1. SbVSe4 [P-6m2], -2% biaxial strain in the (0001) plane: PBE+D3(BJ) lattice strain Δd/d_0 of the (0001) planes 1.345 %
2. SbTiO3 [#160]: MACE-MPA-0 (machine-learned potential) (remark: without LO-TO splitting) highest-frequency Γ mode without LO–TO splitting 439 cm-1
3. ScTaP2Cl2 [#10]: PBE+D3(BJ) theoretical band gap 0.0 eV
4. SrSnTi2O6 [P4/mmm], at 4 GPa: GGA-PBEsol average volume per atom 12 Å3/atom
5. Cd5Hg3Te8 [#6], Pm order with 33% unlike pairs: r²SCAN lattice parameter a 8.023 Å, lattice constant b 4.644 Å, lattice parameter c 15.21 Å, crystal density 6.402 g cm⁻³, mean nearest-neighbour (NN) spacing 2.841 Å, interaxial angle β in the conventional cell 90.00 degrees
6. CdHgSnS4 [#82]: PET-OMat-S (machine-learned potential) enthalpy of formation -0.4 eV per atom
7. PtBrCl [#9], +1.5% biaxial strain in the (010) plane, other dimensions held: LDA conduction-band effective mass 0.58 m_0
8. Sc2TaNbO8 [#1]: r²SCAN conduction-band effective mass 3.45 m_0
9. BaZnOS [#63], +2.4% biaxial strain in the (100) plane: GGA-PBEsol E_strained − E_unstrained 7.887 meV/atom, mean in-plane stress σ_∥ (positive = tensile) 2.990 GPa
10. NbZrGe2O8 [#115]: MACE-MPA-0 (machine-learned potential) (remark: without LO-TO splitting) highest-frequency Γ mode without LO–TO splitting 680 cm-1
11. CaH12O6Br2 [#150], -1% uniaxial strain along [0001]: LAK average volume per atom 11 Å3/atom [experiment: unstrained CaH12O6Br2 (P321): volume 11.04 Å³/atom (diffraction)]
12. KRbAu2O4 [#38]: HSE06@PBE theoretical E_g (direct) 3.812 eV